| Crystal | Symmetry | Case | Theory | Result | experimental value |
|---|---|---|---|---|---|
| thallium lead iodide | Pm-3m, No. 221 | - | PET-MAD-S 1.6 (machine-learned potential) | VRH shear modulus G 5.58 GPa; aggregate Young's modulus Y (VRH) 15.10 GPa; C11 42.38 GPa; C12 4.62 GPa; C44 1.66 GPa; polycrystalline Poisson's ratio ν (Hill average) 0.354 | - |
| WNbGeSi3 | Amm2, No. 38 | - | PET-OMAD-S (machine-learned potential) | VRH shear modulus G 135.5 GPa; aggregate Young's modulus Y (VRH) 325.4 GPa; polycrystalline Poisson's ratio ν (Hill average) 0.201; longitudinal sound velocity v_l (polycrystalline) 6.554 km s⁻¹; transverse sound velocity v_t of the polycrystalline aggregate 4.011 km s⁻¹; Debye characteristic temperature from elastic data 543.8 K | - |
| HfSiC2 | P3m1, No. 156 | - | r2SCAN | VRH shear modulus G 57.31 GPa; aggregate Young's modulus Y (VRH) 155.0 GPa; C11 304.0 GPa; C12 97.50 GPa; C13 103.3 GPa | - |
| Zr2LaNaO6 | P4/mmm, No. 123 | - | MACE-MPA-0 (machine-learned potential) | VRH shear modulus G 69.29 GPa; aggregate Young's modulus Y (VRH) 182.5 GPa; C11 295.8 GPa; C12 82.22 GPa; C13 105.7 GPa; C33 322.4 GPa | - |
| gallium antimonide | - | - | PBE | VRH shear modulus G 29.02 GPa; aggregate Young's modulus Y (VRH) 71.85 GPa; C11 73.45 GPa; C12 31.82 GPa; C44 36.26 GPa; polycrystalline Poisson's ratio ν (Hill average) 0.238 | shear modulus = 34.2 GPa (isotropic average of measured elastic constants), Young's modulus = 76 GPa (cubic, 298 K), C11 = 88.87 GPa (single crystal, 293 K, ultrasonic), C12 = 40.4 GPa (cubic, 298 K), C44 = 43.2 GPa (cubic), Poisson's ratio = 0.31 (zincblende) |
| In2NAs | P-4m2, No. 115 | on the lattice of In2NP | PET-MAD-S 1.6 (machine-learned potential) | VRH shear modulus G 30.43 GPa; aggregate Young's modulus Y (VRH) 83.56 GPa; C11 172.1 GPa; C12 65.61 GPa; C13 95.08 GPa; C33 131.0 GPa | - |
| Zn2Cd3CuO6 | P3m1, No. 156 | - | MACE-MPA-0 (machine-learned potential) | VRH shear modulus G 20.68 GPa; aggregate Young's modulus Y (VRH) 58.14 GPa; C11 133.7 GPa; C12 86.04 GPa; C13 82.16 GPa; C33 160.9 GPa | - |
| Fe2BiAlO6 | R3, No. 146 | - | CHGNet 0.3.0 (machine-learned potential) | VRH shear modulus G 43.89 GPa; aggregate Young's modulus Y (VRH) 118.7 GPa; C11 220.5 GPa; C12 123.0 GPa; C13 91.04 GPa; C33 171.2 GPa | - |
| PtTiSi4 | R-3m, No. 166 | - | PET-OMat-S (machine-learned potential) | VRH shear modulus G 48.49 GPa; aggregate Young's modulus Y (VRH) 128.3 GPa; C11 164.3 GPa; C12 94.92 GPa; C13 84.09 GPa; C33 247.7 GPa | - |
| ordered Mg0.5Zn0.5Cl2 | P2/m, No. 10 | - | PET-OMat-S+D3(BJ) (machine-learned potential) | VRH shear modulus G 13.88 GPa; aggregate Young's modulus Y (VRH) 35.36 GPa; polycrystalline Poisson's ratio ν (Hill average) 0.274 | - |
| Al2CdSc4Mg | R-3m, No. 166 | - | PET-OMat-S (machine-learned potential) | VRH shear modulus G 37.55 GPa; aggregate Young's modulus Y (VRH) 94.96 GPa; C11 144.0 GPa; C12 38.72 GPa; C13 18.92 GPa; C33 163.2 GPa | - |
| Pt2Ti2SiGe | P-4m2, No. 115 | - | PET-OMAD-S (machine-learned potential) | VRH shear modulus G 64.05 GPa; aggregate Young's modulus Y (VRH) 170.0 GPa; C11 262.4 GPa; C12 94.80 GPa; C13 134.7 GPa; C33 222.1 GPa | - |